DFT results

We ran B1WC on a neutral vacant selenium site (site 1 of 2) in Ag2 Ga2 Po1 Se3 (C2, no. 5) (supercell size: 32 atoms) and found that its calculated maximum gap around the Fermi energy is 1.161 eV and its calculated HOMO-LUMO gap is 1.161 eV.
When Pb3 S2 Se1 (Cm, no. 8) is calculated with DD-r2SCANH, the calculated maximum gap around the Fermi energy is 1.145 eV and the calculated HOMO-LUMO gap is 1.145 eV.
When a neutral H interstitial in Cd4Se3Te (Pm) (32-atom cell) is calculated with mBEEF, the calculated maximum gap around the Fermi energy is 0.985 eV and the calculated HOMO-LUMO gap is 0.000 eV.
When Ba4Nb2O9 (P63/m) is calculated with Hartree-Fock, the calculated maximum gap around the Fermi energy is 13.18 eV and the calculated HOMO-LUMO gap is 13.18 eV.
When I1 Ta1 Te4 (P-1, no. 2) is calculated with HSE06+D3(BJ), the calculated maximum gap around the Fermi energy is 0.755 eV and the calculated HOMO-LUMO gap is 0.755 eV.
When TaPtAl (F-43m) is calculated with HSE06 hybrid DFT, the calculated maximum gap around the Fermi energy is 1.214 eV and the calculated HOMO-LUMO gap is 1.214 eV.
As measured, undoped CuCNS (P63mc) has a band gap of 3.6 eV. We ran HSE06 hybrid DFT on In substituting for Cu in CuCNS (P63mc) (1 in 18) and found that its calculated maximum gap around the Fermi energy is 3.378 eV and its calculated HOMO-LUMO gap is 3.378 eV.
Measurements on LaVO4 (P21/c) find an optical gap of 3.4 eV (roughly, from a Tauc plot that assumes an indirect gap, at room temperature, by diffuse reflectance, on a polycrystal). When a cerium dopant on a vanadium site in tetragonal lanthanum orthovanadate (I4_1/amd, no. 141) (1 of 6 replaced) is calculated with HSE06 hybrid DFT, the calculated maximum gap around the Fermi energy is 2.987 eV and the calculated HOMO-LUMO gap is 0.000 eV.
When Bi3 Cs1 Mg4 (P4/mmm, no. 123) is calculated with r2SCAN meta-GGA, the calculated maximum gap around the Fermi energy is 1.020 eV and the calculated HOMO-LUMO gap is 1.020 eV.
We ran vdW-DF2 on a neutral vacant sulfur site (site 3 of 3) in Ba1 Cu2 Ge1 S3 Se1 (P1, no. 1) (supercell size: 32 atoms) and found that its calculated maximum gap around the Fermi energy is 0.859 eV and its calculated HOMO-LUMO gap is 0.859 eV.
When Ta substituting for Zr in ZrBr2I2 (P-1) (1 in 6) is calculated with rVV10 (remark: doubtful: it relaxed to a cell whose proportions differ from the given one's by over 8%), the calculated maximum gap around the Fermi energy is 1.388 eV and the calculated HOMO-LUMO gap is 0.194 eV.
Experiment gives undoped MgGeO3 (Pbca) an optical gap of 5.68 eV (polycrystal, 295 K, diffuse reflectance). When Au substituting for Ge in post-perovskite MgGeO3 (Cmcm) (1 in 6) is calculated with r2SCAN+rVV10 (remark: doubtful), the calculated maximum gap around the Fermi energy is 1.003 eV.
When In substituting for Al (9-fold site) in RuAl3 (P42/mnm) (1 in 24) is calculated with M06-SX, the calculated maximum gap around the Fermi energy is 0.556 eV and the calculated HOMO-LUMO gap is 0.556 eV.
When a carbon dopant on a boron site in As2 B1 Ga2 Sb1 (Cm, no. 8) (1 of 5 replaced) is calculated with HSE06 hybrid DFT, the calculated maximum gap around the Fermi energy is 0.677 eV and the calculated HOMO-LUMO gap is 0.000 eV.
When a neutral strontium-on-barium antisite in Ba1 Li2 Sb2 Sr1 (P-3m1, no. 164) (supercell size: 24 atoms) is calculated with HISS+SOC, the calculated maximum gap around the Fermi energy is 1.252 eV and the calculated HOMO-LUMO gap is 1.252 eV.
We ran DD-r2SCANH on Be1 Hg1 S2 (I-42d, no. 122) and found that its calculated maximum gap around the Fermi energy is 2.679 eV and its calculated HOMO-LUMO gap is 2.679 eV.